formula, space group, case, theory, result, expt.
Ga2InAsSb2, Imm2, -, r2SCAN, cell length a 4.320 Å; b-axis lattice constant 4.341 Å; unit-cell edge length c 18.40 Å; D_calc 5.513 g cm⁻³; mean distance to the closest neighbouring atom 2.612 Å; distance from indium to the closest atom in its first coordination shell 2.656 Å, -
rhombohedral In₂S₃, R3̄c, "biaxial ε_∥ = -1%, (112̄0) plane", HSE06, cell length a 6.554 Å; unit-cell edge length c 17.49 Å; D_calc 4.940 g cm⁻³; mean distance to the closest neighbouring atom 2.546 Å; distance from sulfur to the closest atom in its first coordination shell 2.542 Å; d_max from S to its first coordination shell 2.718 Å, "unstrained In2S3 (I41/amd): density 4.63 g/cm³; unstrained In2S3 (R-3c): a = 6.561, c = 17.57 Å (diffraction)"
GaBr2I, P-1, at 2 GPa, HSE06+D3, cell length a 6.671 Å; b-axis lattice constant 6.735 Å; unit-cell edge length c 7.447 Å; D_calc 4.676 g cm⁻³; mean distance to the closest neighbouring atom 2.357 Å; distance from gallium to the closest atom in its first coordination shell 2.269 Å, -
InAlPAs, Pmm2, +0.75% uniaxial strain along [001], HSE06, cell length a 4.071 Å; b-axis lattice constant 4.083 Å; unit-cell edge length c 11.67 Å; D_calc 4.240 g cm⁻³; mean distance to the closest neighbouring atom 2.484 Å; distance from arsenic to the closest atom in its first coordination shell 2.465 Å, -